Simulation summary

compound; symmetry; experiment; functional; bulk modulus [GPa]
buetschliite (K2Ca(CO3)2); -; bulk modulus 48.8 GPa (single crystal, 298 K, single-crystal synchrotron XRD in helium to 6 GPa); PBEsol, Reuss's bound at 300 K, on the crystal relaxed again in that; 36
DyVO4; I41/amd; bulk modulus 140 GPa (from the elastic constants); RPBE; 115
rutile iron(II) fluoride; P42/mnm, tetragonal; bulk modulus 100 GPa (rutile, single crystal, 298 K, isothermal, K' fixed at 4.65, X-ray diffraction compression); LAK; 113
fcc gold; -; bulk modulus 165 GPa; PBE; 140